PET-OMat-S (machine-learned potential) predicts that Pb6Se5Te in P-6m2 (remark: without LO-TO splitting) has a highest zone-center phonon frequency of 131 cm-1.
PET-MAD-S 1.6 (machine-learned potential) predicts that ordered AlP0.25As0.75 in Pmm2 (remark: without LO-TO splitting) has a highest zone-center phonon frequency of 412 cm-1.
In the lab, BaTiO3 (P4mm) shows a highest zone-centre phonon of 515 cm⁻¹ (single crystal, Raman). PET-OMat-S (machine-learned potential) gives tetragonal BaTiO3 in P4mm (remark: without LO-TO splitting) a highest zone-center phonon frequency of 578 cm-1.
PBEsol gives ordered Cd0.5Zn0.5O in P3m1 (+1% biaxial strain in the (0001) plane) (remark: without LO-TO splitting) a highest zone-center phonon frequency of 525 cm-1.
In experiments on unstrained TiO2 (rutile, P42/mnm), the highest zone-centre phonon is 826 cm⁻¹ (B2g, highest Raman-active mode). Buckingham (force field) gives columbite TiO2 (+1.6% uniaxial strain along [001], other dimensions held) (remark: without LO-TO splitting) a highest zone-center phonon frequency of 827 cm-1.
PET-OMat-S (machine-learned potential) gives an ultrathin sheet of SnBi2Te4 (remark: without LO-TO splitting) a highest zone-center phonon frequency of 138 cm-1.
PET-OMat-S (machine-learned potential) gives SnSi5C6 in P31m (remark: without LO-TO splitting) a highest zone-center phonon frequency of 847 cm-1.
PBEsol predicts that K3Mo2O7Br in P6_3/mmc (remark: without LO-TO splitting) has a highest zone-center phonon frequency of 958 cm-1.